First-principles data

1. rhombohedral Ga2AlScN4 [R3m, rhombohedral]: MACE-MPA-0 (machine-learned potential) volume 9.8 Å³/atom
2. cubic CdRbBr3 [Pm-3m, cubic]: SevenNet-0 (machine-learned potential) volume 34.7 Å³/atom
3. GdRu4Ga8 [I4/mmm], +1.5% biaxial strain in the (001) plane: PBEsol volume 15.7 Å³/atom
4. I2O5 [P21/c], -1.5% biaxial strain in the (010) plane: MACE-MPA-0 (machine-learned potential) volume 16.4 Å³/atom
5. B1 SnC: LDA volume 13.0 Å³/atom
6. WC [Fm-3m]: r2SCAN volume 10.4 Å³/atom; vs experimental value: WC (P-6m2): volume = 10.38 Å³/atom (diffraction)
7. Y4As2Te3 [P-43m]: PET-MAD-S 1.6 (machine-learned potential) volume 37.6 Å³/atom
8. TiSi3C4 [P3m1]: PBEsol volume 11.0 Å³/atom
9. cubic ZrCaO3, pressurized to 3 GPa: r2SCAN volume 13.7 Å³/atom; vs experimental value: ZrCaO3 (Pm-3m) at ambient pressure: volume = 12.99 Å³/atom (diffraction)
10. L10 ZnNi: SevenNet-l3i5 (machine-learned potential) volume 12.1 Å³/atom; vs experimental value: volume = 12.19 Å³/atom (diffraction)
11. Cs2Cd2Sb2SeS5 [Cm]: PET-MAD-S 1.6 (machine-learned potential) volume 31.5 Å³/atom
12. cubic Ga2Zn [Fm-3m, cubic]: rev-vdW-DF2 volume 19.0 Å³/atom
13. monoclinic ZnMg5O6 [C2/m, monoclinic], (001) biaxial strain, ε = +1%: SevenNet-0 (machine-learned potential) volume 9.9 Å³/atom
14. tetragonal SnCo2CeGe [I4mm, tetragonal]: PET-OMat-S (machine-learned potential) volume 18.3 Å³/atom
15. ZnI2O6 [P21], +1.5% biaxial strain in the (001) plane: PBEsol volume 14.5 Å³/atom
16. tetragonal CuLaOSe [P4/nmm, tetragonal]: PBEsol volume 17.4 Å³/atom; vs experimental value: volume = 18.19 Å³/atom (diffraction)